[r2SCAN] trigonal Ge₃N₄ (space group P31c), (0001) plane strained biaxially by -1%: lattice parameter a = 8.139 angstrom, unit-cell parameter c = 5.984 angstrom, ρ = 5.300 g/cm³, mean NN distance = 1.827 angstrom, minimum first-shell distance around Ge = 1.821 angstrom, maximum distance from Ge to its first-shell neighbors = 1.846 angstrom; vs experiment: unstrained Ge3N4 (P31c): a = 8.202, c = 5.941 Å (powder); unstrained Ge3N4 (α, P31c): density 5.25 g/cm³
[MACE-MPA-0 (machine-learned potential)] Sr6SiGeO2 (space group Pmma), Pmma order with 33% unlike pairs: configurational energy (Imm2 ordering taken as zero) = 1.469 meV atom⁻¹